Calculated properties

optB86b-vdW gives NbAs (#109) a volume of 17.7 Å³ per atom. As measured, NbAs (I41md) has a volume of 17.39 Å³/atom (diffraction).

SevenNet-l3i5 (machine-learned potential) gives Al3PAs2 (#44) a volume of 22.5 Å³ per atom.

DFT (r2SCAN) predicts that Ru3Cu2NiAl6 (Cmmm) (-3.6% uniaxial strain along [010], other dimensions held) has a density of states within about 0.4 eV of the Fermi level of 0.272 states/eV per atom, an energy relative to the unstrained cell of 19.82 meV/atom and a uniaxial stress, positive in tension of -14.02 GPa.

DFT (PBEsol) predicts that YAlO3 (#167) (remark: without LO-TO splitting) has a top optical phonon of 763 cm⁻¹.

DFT (LDA) predicts that rutile SnO2 (#136) has a bulk modulus of 207 GPa. Experiment gives it a bulk modulus of 203 GPa (rutile).

hybrid DFT (HSE06) gives LaScGa2O6 (#121) a calculated smallest direct gap of 4.754 eV.

vdW-DF-cx predicts that SnSi3C2Ge2 (Pm) has a density of states within about 0.2 eV of the Fermi level of 0.258 states/eV per atom.

DFT (PBEsol) gives a sheet of Hf2S3Se a mean distance to the nearest neighbour of 2.544 Å, a height between the outermost atoms of 3.053 Å, a lattice constant a of 3.622 Å, a lattice constant b of 6.263 Å and a mean distance from the Hf site to its 6 nearest neighbours of 2.559 Å.

DFT (PBE) predicts that SnZnO2 (#123) has a density of states within about 0.2 eV of the Fermi level of 0.224 states/eV per atom and a mean Fermi velocity of 6.134 10⁵ m/s.

DFT (PBE) predicts that K2WO4 (#12) has a hole mass (harmonic mean over directions) of 3.085 m_e.

optB88-vdW predicts that Sr2TiSnO6 (#124) has a volume of 12.8 Å³ per atom.

HSE06@PBE predicts that Rb2FCl (#28) has a calculated smallest direct gap of 6.216 eV.